Computed values

## C4H13Na5O16P2 (C2/c)
r2SCAN+rVV10 results
first-order pressure coefficient of the electronic gap: -53.6 meV/GPa
computed band-gap deformation potential dE_g/d ln V: 2.09 eV
computed change in the smallest direct energy gap per unit volumetric strain: 1.99 eV
bulk modulus −V(∂P/∂V): 39.0 GPa

## Nb3W(PO4)6 (R3)
r2SCAN+U results
first-order pressure coefficient of the electronic gap: 18.0 meV/GPa
computed band-gap deformation potential dE_g/d ln V: -1.12 eV
computed change in the smallest direct energy gap per unit volumetric strain: -1.07 eV
volume scaling exponent of the magnetic moment: 0.04
bulk modulus −V(∂P/∂V): 62.2 GPa

## Sr2SiO3Cl2 (I4/m)
r2SCAN results
first-order pressure coefficient of the electronic gap: 49.9 meV/GPa
computed band-gap deformation potential dE_g/d ln V: -3.08 eV
computed change in the smallest direct energy gap per unit volumetric strain: -3.09 eV
bulk modulus −V(∂P/∂V): 61.8 GPa

## CuNd2Ge2O8 (Cm)
r2SCAN results
remark: 4f levels left out; 4f moments left out
first-order pressure coefficient of the electronic gap: -7.5 meV/GPa
computed band-gap deformation potential dE_g/d ln V: 0.69 eV
computed change in the smallest direct energy gap per unit volumetric strain: 1.78 eV
volume scaling exponent of the magnetic moment: 0.23
bulk modulus −V(∂P/∂V): 92.1 GPa

## FeBa2Ge2O7 (P-42_1m)
r2SCAN+U results
first-order pressure coefficient of the electronic gap: -4.0 meV/GPa
computed band-gap deformation potential dE_g/d ln V: 0.32 eV
computed change in the smallest direct energy gap per unit volumetric strain: 0.27 eV
volume scaling exponent of the magnetic moment: 0.02
bulk modulus −V(∂P/∂V): 80.2 GPa

## cubic double perovskite barium magnesium tungstate
r2SCAN results
first-order pressure coefficient of the electronic gap: 8.7 meV/GPa
computed band-gap deformation potential dE_g/d ln V: -1.18 eV
computed change in the smallest direct energy gap per unit volumetric strain: -1.22 eV
bulk modulus −V(∂P/∂V): 135 GPa
measured: bulk modulus = 137 GPa (powder, high-pressure equation of state)

## LuTlSe2 (R-3m)
r2SCAN+rVV10 results
first-order pressure coefficient of the electronic gap: -34.5 meV/GPa
computed band-gap deformation potential dE_g/d ln V: 1.66 eV
computed change in the smallest direct energy gap per unit volumetric strain: 0.05 eV
bulk modulus −V(∂P/∂V): 48.1 GPa

## FeBa3N3 (P6_3/m)
r2SCAN results
first-order pressure coefficient of the electronic gap: 73.0 meV/GPa
computed band-gap deformation potential dE_g/d ln V: -2.43 eV
computed change in the smallest direct energy gap per unit volumetric strain: -1.58 eV
volume scaling exponent of the magnetic moment: 0.15
bulk modulus −V(∂P/∂V): 33.3 GPa

## Co4Na10O9 (P-1)
r2SCAN+U results
first-order pressure coefficient of the electronic gap: 44.3 meV/GPa
computed band-gap deformation potential dE_g/d ln V: -2.47 eV
computed change in the smallest direct energy gap per unit volumetric strain: -2.28 eV
volume scaling exponent of the magnetic moment: 0.06
bulk modulus −V(∂P/∂V): 55.8 GPa

## Ru2O3F3 (R-3)
r2SCAN results
first-order pressure coefficient of the electronic gap: 2.2 meV/GPa
computed band-gap deformation potential dE_g/d ln V: -0.18 eV
computed change in the smallest direct energy gap per unit volumetric strain: -0.07 eV
volume scaling exponent of the magnetic moment: 0.36
bulk modulus −V(∂P/∂V): 78.3 GPa

## AgBi6O4(PO4)4 (P-1)
r2SCAN results
first-order pressure coefficient of the electronic gap: -4.6 meV/GPa
computed band-gap deformation potential dE_g/d ln V: 0.31 eV
computed change in the smallest direct energy gap per unit volumetric strain: 1.82 eV
bulk modulus −V(∂P/∂V): 66.6 GPa

## (C6H8N4)Cl2 (C2/m)
r2SCAN+rVV10 results
first-order pressure coefficient of the electronic gap: -163 meV/GPa
computed band-gap deformation potential dE_g/d ln V: 2.04 eV
computed change in the smallest direct energy gap per unit volumetric strain: 1.86 eV
bulk modulus −V(∂P/∂V): 12.5 GPa